Calculated properties

At the HSE level, LaSc$_{2}$LuO$_{6}$ (P3m1) (in the LaY$_{2}$LuO$_{6}$ lattice) shows a calculated band gap of 4.8 eV.
At the GGA-PBEsol level, Mg$_{2}$In$_{2}$O$_{5}$ (R3m) shows a calculated band gap of 1.4 eV.
According to GGA-PBEsol, LaScO3 (P-6m2) has a calculated band gap of 1.5 eV. When LaScO3 (Pnma) is measured, the band gap is 6.0 eV (onset of optical conductivity).
According to HSE06+D3(BJ), seleninyl fluoride (P1) (P = 1 GPa) has a calculated band gap of 5.7 eV.
According to HSE, SnPb$_{2}$CGe$_{2}$ (I$\bar{4}$m2) (+5.4% shear deformation between [001] and [110]) has a calculated band gap of 0.0 eV.
At the AM05+SOC level, Heusler NbRu$_{2}$Ga (Fm$\bar{3}$m) shows a calculated band gap of 0.0 eV.
At the PBEsol+U level, MgZn$_{2}$Te$_{3}$ (P3m1) shows a calculated band gap of 1.3 eV.
According to HSE, Ti2CSi (P63/mmc) (+1.5% biaxial strain in the (0001) plane, other dimensions held) has a calculated band gap of 0.0 eV.
At the DFT-LDA level, Pb2GeSi7 (R3m) (on the lattice of Sn2GeSi7) shows a calculated band gap of 0.0 eV.
At the optB86b-vdW level, TaNi5 (Cmmm) shows a calculated band gap of 0.0 eV.
According to GGA-PBEsol, rock-salt SrO (Fm-3m) (+2.25% uniaxial strain along [001], other dimensions held) has a calculated band gap of 3.2 eV. Experimentally, unstrained SrO (Fm-3m) has a band gap of 6.0 eV.
At the HSE level, TiW (Fd$\bar{3}$m) (in the VW lattice) shows a calculated band gap of 0.0 eV.
At the DD-RSH-CAM level, ordered Sc$_{2}$Se$_{2}$Te$_{0.5}$S$_{0.5}$ (C2/m) shows a calculated band gap of 1.6 eV.
At the DFT-LDA level, Al3BP2As2 (Pmm2) shows a calculated band gap of 0.5 eV.
At the evGW0@r2SCAN level, MgIn$_{2}$SnAs$_{4}$ (I$\bar{4}$2m) shows a calculated band gap of 0.9 eV.
According to SOGGA11, CaAuCuSi$_{2}$ (I$\bar{4}$m2) has a calculated band gap of 0.0 eV.
According to DD-r2SCANH+SOC, LiYCl$_{4}$ (C2/m) has a calculated band gap of 7.1 eV.
According to HSE, IrPS (P2$_{1}$3) has a calculated band gap of 2.7 eV.
At the WC level, ordered Mg$_{0.5}$Zn$_{0.5}$O (R3m) (P = 2.5 GPa) shows a calculated band gap of 1.8 eV. In the lab, Mg0.5Zn0.5O (alloy) shows a band gap of 4.5 eV (film).
According to HSE03, MgTaAu2 (P4/mmm) (on the lattice of MgTaIr2) has a calculated band gap of 0.0 eV.
At the TM level, B33 NiTi (Cmcm) shows a calculated band gap of 0.0 eV. In experiments on NiTi (phase not stated), the band gap is 0 eV (metallic, no gap).
According to DFT-LDA, Pd$_{3}$CuSn$_{2}$ (P4/mmm) has a calculated band gap of 0.0 eV.
At the M06-SX level, ordered InAl$_{0.5}$Ga$_{0.5}$BN$_{3}$ (P1) shows a calculated band gap of 3.2 eV.
At the r2SCAN+rVV10 level, Ni$_{3}$WB$_{4}$ (Cm) shows a calculated band gap of 0.0 eV.